DFT results

Calculations on ZrSnS4 in P-3m1 with PBE+D3(BJ) yield an ε(0) of 25.5.
Calculations on Ba2PbSnO6 in P4/mmm (+3% biaxial strain in the (001) plane, other dimensions held) with PBE (remark: doubtful) yield an electronic density of states near the Fermi level (within about 0.2 eV) of 0.147 states/eV per atom.
Calculations on Nb3HfO8 in Immm with PBE (remark: doubtful: it includes the strain energy of another functional's geometry) yield a configurational energy (Cmmm ordering taken as zero) of -41.46 meV/atom.
With HSE06+D3(BJ), we obtain for a nanosheet of LiSbSe2 (both in-plane lattice constants changed by +1%) (remark: doubtful: the gap is so narrow that the bands may be crossed or inverted) a calculated E_g of 0.14 eV.
With PBE, we obtain for hexagonal Ta2CN in P-6m2, hexagonal (under uniaxial strain of +1.2% in the [0001] direction) a calculated E_g of 0.00 eV.
Calculations on rhombohedral GaBNSb in R3m, rhombohedral (at the lattice parameters of AlBNSb) with PBEsol yield a mean NN distance of 1.832 Å and an avg. NN distance at the Ga site (3 neighbors) of 2.051 Å.
Calculations on trigonal yttrium monoiodide in P-3m1, trigonal with rVV10 yield an electronic density of states near the Fermi level (within about 0.2 eV) of 1.453 states/eV per atom, an average v_F of 2.013 10⁵ m/s, a polycrystalline shear modulus in the Voigt-Reuss-Hill approximation of 10.67 GPa, an E_Hill of 28.29 GPa, an elastic stiffness c11 of 51.48 GPa and an elastic stiffness c12 of 26.88 GPa.
In the lab, unstrained CeSi (orthorhombic FeB-type, Pnma) shows a saturation moment per atom of 0.875 μB (single crystal). With PBE, we obtain for CeSi in Pnma (-2% uniaxial strain along [010]) a total magnetic moment per atom of 0.40 Bohr magnetons per atom.
Calculations on monoclinic Li2ZrO3 in C2/c (-0.5% biaxial strain in the (001) plane) with RPBE (remark: doubtful) yield a hole effective mass (harmonic mean over directions) of 1.496 m₀.
Calculations on cubic Cd2Mg in Fd-3m, cubic with PET-OMAD-S (machine-learned potential) yield an enthalpy of formation of -0.03 eV per atom.
Calculations on monoclinic Zn4MgO5 in C2/m, monoclinic (+2.25% [001] uniaxial strain, lateral dimensions fixed) with PBEsol yield a conduction-band effective mass of 0.21 m₀.
With PET-OMat-S (machine-learned potential), we obtain for TaRuRhCo in Pmmm (+3% uniaxial strain along [010], other dimensions held) a ΔE vs. the undeformed cell of 12.24 meV/atom and a uniaxial stress σ (positive in tension) of 9.090 GPa.